First-principles data

* orthorhombic ZnSb (Pbca): vdW-DF-cx lattice constant a 6.184 Å, lattice constant b 7.695 Å, lattice constant c 8.063 Å; vs experiment: a = 6.218, b = 7.741, c = 8.115 Å (diffraction, on the paper's own axes)
* Gd5Si3 (P63/mcm): GGA-PBEsol spin moment of Gd 7.12 μB
* Ga$_3$SmK$_3$B$_{12}$S$_{12}$I (P6$_3$22): HSE formation energy -0.91 eV per atom
* L12 Al$_3$Sc: rVV10 bulk modulus 89 GPa; vs experiment: bulk modulus = 91.5 GPa (L12 ordered cubic, 298 K)
* orthorhombic CrAs: LAK (remark: in its own antiferromagnetic order) magnetic moment 0.00 μB per atom; vs experiment: CrAs (zincblende, F-43m): saturation moment per atom = 1.5 μB (film, 300 K, epitaxial on GaAs(001), field in plane, SQUID magnetometry)
* zinc-blende CuI: HSE highest phonon at Γ with LO-TO splitting 141 cm⁻¹, LO phonon at Γ 141 cm⁻¹; vs experiment: zone-centre LO phonon = 18.7 meV, or 151 cm⁻¹ (zincblende, 4 K)
* InNaO$_2$ (R-3m): rVV10 lattice constant a 3.294 Å, lattice constant c 16.438 Å; vs experiment: a = 3.235, c = 16.35 Å (CsCl2I type)
* Ga$_3$Rh (P4$_2$/mnm): MS2 formation energy -0.44 eV per atom; vs experiment: formation enthalpy = -179.6 kJ/mol (powder, high-temperature direct synthesis calorimetry)